{"compound": "orthorhombic In2RhLa5", "space_group": "Pbam", "method": "r²SCAN+rVV10", "G-modulus [GPa]": 16, "Young's modulus (Y) [GPa]": 43}
{"compound": "cubic HgGd2S4", "space_group": "Fd-3m", "method": "r2SCAN meta-GGA", "remark": "without scattering by spins", "lattice thermal conductivity along the a axis at room temperature from the Boltzmann transport equation with r2SCAN [W/m·K]": 1.34, "BTE-calculated b-direction phonon thermal conductivity κph at room temperature in r2SCAN [W/m·K]": 1.34, "κph ∥ c (300 K, BTE, r2SCAN) [W/m·K]": 1.34, "average lattice thermal conductivity κL at room temperature without isotope scattering (Boltzmann transport equation, r2SCAN) [W/m·K]": 1.35, "r2SCAN Boltzmann-transport lattice thermal conductivity κl along the best-conducting direction at room temperature [W/m·K]": 1.34}
{"compound": "SrAlO(BO3)", "space_group": "Cccm", "system": "temperature: 300, mass of: Sr, mass: 40.1", "method": "Boltzmann equation in the hybrid HSE06, with Sr's mass set to 40.1", "off-diagonal share of the phonon thermal conductivity at room temperature in an HSE06 BTE calculation with the mass of one atomic species changed [%]": 20.69, "four-phonon scattering fraction for heat-carrying phonons at room temperature (BTE, HSE06, one element's mass changed) [%]": 25.9, "50% heat accumulation mean free path Λ50 at room temperature from the Boltzmann transport equation (HSE06, mass substitution on one element) [nm]": 5.2, "κ_lat(300 K) along the a axis from the BTE with HSE06 force constants and mass substitution on one element [W/m·K]": 2.10, "κph,b (300 K, HSE06 BTE, modified mass for one atomic species) [W/m·K]": 1.34, "HSE06 phonon thermal conductivity in the c direction at room temperature from the Boltzmann transport equation with the mass of one atomic species changed [W/m·K]": 3.47}
{"compound": "cubic ordered Cd0.125Zn0.875Se", "space_group": "F-43m", "method": "HSE06 hybrid DFT", "formation energy from the elements [eV per atom]": -0.85}
{"compound": "tetragonal thulium oxyiodide", "space_group": "P4/nmm", "method": "HSE06 hybrid DFT", "remark": "4f levels left out", "calculated minimum direct band gap [eV]": 4.64}
{"compound": "tetragonal Au5Pt4", "space_group": "I4/mmm", "method": "r2SCAN meta-GGA", "ratio of the two largest principal plasma energies (smaller/larger)": 0.89, "flat-surface absorptance averaged over the solar spectrum [%]": 30, "plasmonic quality factor −ε1/ε2 at 1550 nm": 1.08, "reflectance at 1550 nm [%]": 84, "reflectivity difference ΔR between polarisations at λ = 1550 nm [points]": 3}
{"compound": "ZrSnSe4", "space_group": "Imm2", "system": "(010) surface", "method": "r2SCAN meta-GGA", "surface energy σ [J/m²]": 0.20}
{"compound": "hexagonal cadmium selenide", "space_group": "P6222", "system": "(10-10) facet", "method": "r²SCAN+rVV10", "surface energy σ [J/m²]": 0.48}
{"compound": "monoclinic lutetium hafnate", "space_group": "C2/m", "method": "a fit to the RPA's screening (on r²SCAN's bands)", "range-separation parameter μ [Å⁻¹]": 1.37}
{"compound": "hexagonal IrScGe", "space_group": "P-62m", "method": "r2SCAN meta-GGA", "volume per atom [Å^3/atom]": 16.4}
{"compound": "chalcopyrite copper gallium telluride", "experimental value": "thermal conductivity = 0.064 W/(cm K) (chalcopyrite), thermal conductivity = 5.5 W/(m K) (polycrystal, 97% dense, 300 K, absolute steady-state method)", "method": "r2SCAN meta-GGA", "lattice thermal conductivity along the a axis at room temperature from the Boltzmann transport equation with r2SCAN [W/m·K]": 11.86, "BTE-calculated b-direction phonon thermal conductivity κph at room temperature in r2SCAN [W/m·K]": 11.86, "κph ∥ c (300 K, BTE, r2SCAN) [W/m·K]": 11.88, "phonon mean free path at 50% cumulative lattice thermal conductivity at room temperature (BTE, r2SCAN) [nm]": 175.9, "average lattice thermal conductivity κL at room temperature without isotope scattering (Boltzmann transport equation, r2SCAN) [W/m·K]": 12.11, "relative weight of four-phonon processes in the scattering of heat-conducting phonons at room temperature (r2SCAN Boltzmann transport) [%]": 14.9}
{"compound": "InAl2N3", "space_group": "Cmc21", "method": "G0W0 with spin-orbit coupling", "calculated E_gap [eV]": 3.96}
{"compound": "triclinic Zn2Au4Ag5", "space_group": "P-1", "system": "(210) facet", "method": "r2SCAN meta-GGA", "work function Φ [eV]": 4.68}
{"compound": "orthorhombic MgSc2N", "space_group": "Pmmn", "method": "r2SCAN meta-GGA", "remark": "the magnetic order is undecided", "total magnetic moment per atom [μB/atom]": 0.12}
{"compound": "tetragonal ordered In0.5Al0.5Se", "space_group": "I4/mcm", "method": "r2SCAN meta-GGA", "ρ_calc [g/cm³]": 4.77, "ΔE vs. competing phases [meV atom⁻¹]": 50, "cohesive energy per atom [eV per atom]": 3.56, "N(EF) [per eV per atom]": 0.01}
{"compound": "monoclinic chromium(II,III) fluoride", "space_group": "C2/c", "method": "r²SCAN+rVV10", "ρ_calc [g/cm³]": 3.81, "ΔE vs. competing phases [meV atom⁻¹]": 38, "cohesive energy per atom [eV per atom]": 4.65}
{"compound": "MgGaON", "space_group": "Pca21", "method": "r2SCAN meta-GGA", "bulk elastic modulus [GPa]": 154}
{"compound": "rhombohedral Cu15Pr2Li2", "space_group": "R-3m", "system": "(21-31) facet", "method": "r2SCAN meta-GGA", "surface energy σ [J/m²]": 1.35}
{"compound": "A15 IrMo3", "system": "(211) facet", "method": "DFT (PBEsol)", "surface energy σ [J/m²]": 3.14}
{"compound": "trigonal yttrium oxyselenide", "space_group": "P-3m1", "method": "HSE06 hybrid DFT", "volume per atom [Å^3/atom]": 17.2}
{"compound": "BiAs3Te6", "space_group": "R3m", "system": "gap: HSE06, wavelength: 193, thickness: 500", "method": "r2SCAN meta-GGA", "calculated Kane energy at the minimum direct band gap [eV]": 6.07}
{"compound": "stannite Cu2CdSiTe4", "space_group": "I-42m", "experimental value": "density = 5.86 g/cm³ (stannite, 300 K, X-ray)", "method": "r2SCAN meta-GGA", "ρ_calc [g/cm³]": 5.77, "ΔE vs. competing phases [meV atom⁻¹]": 10, "cohesive energy per atom [eV per atom]": 3.06}
{"compound": "Mg4CdSe5", "space_group": "P3m1", "method": "Boltzmann equation in r²SCAN+rVV10", "κL,max/κL,min at room temperature (r2SCAN, BTE)": 2.74, "r2SCAN BTE phonon thermal conductivity κph in the direction of poorest heat conduction at room temperature [W/m·K]": 3.66, "average phonon linewidth-to-frequency ratio at room temperature from the Boltzmann transport equation with r2SCAN [%]": 1.10, "κl,avg (300 K, phonon BTE, r2SCAN) [W/m·K]": 7.90, "r²SCAN+rVV10 κl,avg at room temperature and grain size d = 20 nm [W/m·K]": 2.56}
{"compound": "orthorhombic PtMgCa", "space_group": "Pnma", "method": "r2SCAN meta-GGA", "G-modulus [GPa]": 30, "Young's modulus (Y) [GPa]": 80}